How well do first-principles methods describe Cs2CuCl4 (Pnma)?

Volume
- calculated, r2SCAN+rVV10: 31.57 Å³/atom
- calculated, rev-vdW-DF2: 32 Å³/atom
- calculated, PBE0: 34.58 Å³/atom
- calculated, DFT (PBE): 35.19 Å³/atom
- calculated, r2SCAN+D3: 32.07 Å³/atom
- calculated, vdW-DF2: 34.69 Å³/atom
- calculated, BLYP: 38.15 Å³/atom
- calculated, DFT (PBEsol): 31.74 Å³/atom
- calculated, r2SCAN0: 33.13 Å³/atom
- calculated, r2SCAN+rVV10, at 300 K with vibrations: 32.82 Å³/atom
- calculated, DFT (LDA): 28.92 Å³/atom
- calculated, hybrid DFT (HSE06): 34.68 Å³/atom
- calculated, DFT (r2SCAN): 33.08 Å³/atom
- calculated, HSE06+D3: 31.6 Å³/atom
- expt.: 32.86 Å³/atom (diffraction)
- expt.: 32.85 Å³/atom (diffraction)
- expt.: 32.88 Å³/atom (diffraction)

Bulk modulus
- calculated, revPBE+D3: 11.3 GPa
- calculated, optB86b-vdW: 15.5 GPa
- calculated, r2SCAN0: 13.8 GPa
- calculated, BEEF-vdW: 11.4 GPa
- calculated, r2SCAN+rVV10, Reuss's bound at 300 K: 13.5 GPa
- calculated, vdW-DF-cx: 13.2 GPa
- calculated, DFT (LDA): 19.4 GPa
- calculated, r2SCAN+U+rVV10: 16.8 GPa
- calculated, r2SCAN+D3: 15.5 GPa
- calculated, SCAN: 14.8 GPa
- calculated, DFT (r2SCAN): 13.8 GPa
- calculated, r2SCANh: 13.8 GPa
- calculated, vdW-DF3-opt2: 16 GPa
- calculated, rev-vdW-DF2: 15 GPa
- expt.: 15 GPa